We ran DFT-r2SCAN on AlCo2Ni (P2_1/m) and found that its D(E) averaged from about 0.2 eV below to about 0.2 eV above E_F is 0.633 states/eV per atom, its degree of spin polarisation around E_F is -42.33 % and its maximum atom-resolved spin moment is 1.680 μB.
We ran WC on CoCuSn2 (P-3m1) and found that its D(E) averaged from about 0.2 eV below to about 0.2 eV above E_F is 0.648 states/eV per atom and its mean Fermi speed is 5.378 10⁵ m/s.
We ran DFT-r2SCAN on LaB6 (Pm-3m) (+0.75% uniaxial strain along [001]) and found that its D(E) averaged from about 0.2 eV below to about 0.2 eV above E_F is 0.124 states/eV per atom, its energy relative to the unstrained structure is 0.833 meV per atom and its tension-positive uniaxial stress is 3.608 GPa.
We ran DFT-r2SCAN on Fe2B (I4/mcm) and found that its D(E) averaged from about 0.2 eV below to about 0.2 eV above E_F is 0.459 states/eV per atom, its degree of spin polarisation around E_F is -55.02 % and its maximum atom-resolved spin moment is 2.413 μB. When it is measured, the ordered moment is 1.9 μB (tetragonal CuAl2-type, for Fe).
When H2SeSi (P4/mmm) (with the lattice vectors of SiTeH2) is calculated with SCAN, the D(E) averaged from about 0.2 eV below to about 0.2 eV above E_F is 0.417 states/eV per atom.
We ran DFT-PBEsol on Si4TiW (Amm2) (under uniaxial strain of -2% in the [100] direction) and found that its D(E) averaged from about 0.2 eV below to about 0.2 eV above E_F is 0.594 states/eV per atom, its energy relative to the unstrained structure is 2.427 meV per atom and its tension-positive uniaxial stress is -2.243 GPa.
When Al5Zn2 (C2/m) (-3% isotropic strain within the (001) plane) is calculated with DFT-r2SCAN, the D(E) averaged from about 0.2 eV below to about 0.2 eV above E_F is 0.346 states/eV per atom and the avg. in-plane stress (+ = tension) is -2.419 GPa.
When AuZr2 (I4/mmm) (with the lattice vectors of CuZr2) is calculated with RPBE (remark: doubtful), the D(E) averaged from about 0.2 eV below to about 0.2 eV above E_F is 0.485 states/eV per atom.
We ran DFT (LDA) on C2NbTi (R-3m) and found that its D(E) averaged from about 0.2 eV below to about 0.2 eV above E_F is 0.308 states/eV per atom and its mean Fermi speed is 6.200 10⁵ m/s.
We ran vdW-DF-cx on Br2MoN2W (P-6m2) and found that its D(E) averaged from about 0.2 eV below to about 0.2 eV above E_F is 0.700 states/eV per atom.
We ran DFT-PBEsol on CdI2-type PdTe2 (-3% (0001) biaxial strain, out-of-plane dimension fixed) and found that its D(E) averaged from about 0.2 eV below to about 0.2 eV above E_F is 0.470 states/eV per atom, its energy relative to the unstrained structure is 26.23 meV per atom and its avg. in-plane stress (+ = tension) is -6.271 GPa.
When WMoN2 (P3m1) is calculated with DFT-PBE, the D(E) averaged from about 0.2 eV below to about 0.2 eV above E_F is 0.649 states/eV per atom.
We ran revPBE on delta-WN (P-6m2) and found that its D(E) averaged from about 0.2 eV below to about 0.2 eV above E_F is 0.509 states/eV per atom and its mean Fermi speed is 7.128 10⁵ m/s.
When AlBiSb2Te5 (P3m1) is calculated with DFT-PBE (remark: doubtful), the D(E) averaged from about 0.2 eV below to about 0.2 eV above E_F is 0.138 states/eV per atom.
We ran optB88-vdW on Au4Br3N3 (C2) (remark: doubtful) and found that its D(E) averaged from about 0.2 eV below to about 0.2 eV above E_F is 0.207 states/eV per atom.
When hexagonal WC (P-6m2) (on the lattice of WN) is calculated with DFT-PBEsol, the D(E) averaged from about 0.2 eV below to about 0.2 eV above E_F is 0.130 states/eV per atom.
We ran DFT-PBE on CFeMn2Sn (P4/mmm) (uniaxial [100] strain of +3%, laterally clamped) and found that its D(E) averaged from about 0.2 eV below to about 0.2 eV above E_F is 0.875 states/eV per atom, its degree of spin polarisation around E_F is -20.18 %, its maximum atom-resolved spin moment is 1.782 μB, its energy relative to the unstrained structure is 8.880 meV per atom and its tension-positive uniaxial stress is 7.989 GPa.
When 1T-Se2Ti (P-3m1) is calculated with MS2, the D(E) averaged from about 0.2 eV below to about 0.2 eV above E_F is 0.222 states/eV per atom and the mean Fermi speed is 3.262 10⁵ m/s.
When Si2Ta2TiZr (Amm2) is calculated with DFT-r2SCAN, the D(E) averaged from about 0.2 eV below to about 0.2 eV above E_F is 0.761 states/eV per atom.
When Ir is calculated with DFT-r2SCAN, the D(E) averaged from about 0.2 eV below to about 0.2 eV above E_F is 0.887 states/eV per atom and the mean Fermi speed is 8.110 10⁵ m/s.
We ran DFT-r2SCAN on AsBrCu2 (P3m1) (uniaxial [11-20] strain of +3%, laterally clamped) and found that its D(E) averaged from about 0.2 eV below to about 0.2 eV above E_F is 0.324 states/eV per atom and its mean Fermi speed is 5.422 10⁵ m/s.
We ran DFT (LDA) on FeNi3Pd2 (P4mm) (with the lattice vectors of FeCo2Ni3) and found that its D(E) averaged from about 0.2 eV below to about 0.2 eV above E_F is 1.378 states/eV per atom, its degree of spin polarisation around E_F is -42.68 % and its maximum atom-resolved spin moment is 2.326 μB.
We ran LAK on BiSbTl2 (P4/mmm) and found that its D(E) averaged from about 0.2 eV below to about 0.2 eV above E_F is 0.385 states/eV per atom.
We ran BLYP on Mo3Nb2W2 (R3m) and found that its D(E) averaged from about 0.2 eV below to about 0.2 eV above E_F is 0.820 states/eV per atom.
When Ge2NiPd2Pt (P-6m2) is calculated with revPBE, the D(E) averaged from about 0.2 eV below to about 0.2 eV above E_F is 0.507 states/eV per atom.
We ran DFT-PBE on As2Cl2SbTa (P3m1) (at 2 gigapascals) and found that its D(E) averaged from about 0.2 eV below to about 0.2 eV above E_F is 0.758 states/eV per atom.
When CdZnO2 (R-3m) is calculated with DFT (LDA), the D(E) averaged from about 0.2 eV below to about 0.2 eV above E_F is 0.174 states/eV per atom.
When a sheet of NbMoS3Se (-1% biaxial strain in its plane) is calculated with DFT (LDA), the D(E) averaged from about 0.2 eV below to about 0.2 eV above E_F is 0.622 states/eV per atom.
We ran GFN1-xTB (tight binding) on NbS2Se2W (P-6m2) (+3% (0001) biaxial strain, out-of-plane dimension fixed) and found that its D(E) averaged from about 0.2 eV below to about 0.2 eV above E_F is 0.803 states/eV per atom, its energy relative to the unstrained structure is 13.79 meV per atom and its avg. in-plane stress (+ = tension) is 4.156 GPa.
When GaGe2SbTe5 (P3m1) is calculated with PBEsol+SOC, the D(E) averaged from about 0.2 eV below to about 0.2 eV above E_F is 0.317 states/eV per atom.
We ran DFT-PBE on CuMo (R-3m) (with the lattice vectors of NbCu) and found that its D(E) averaged from about 0.2 eV below to about 0.2 eV above E_F is 0.836 states/eV per atom and its mean Fermi speed is 5.201 10⁵ m/s.
When SiTi (Cmmm) (under uniaxial strain of +0.5% in the [001] direction) is calculated with DFT-PBE, the D(E) averaged from about 0.2 eV below to about 0.2 eV above E_F is 0.591 states/eV per atom, the energy relative to the unstrained structure is 0.211 meV per atom and the tension-positive uniaxial stress is 0.728 GPa.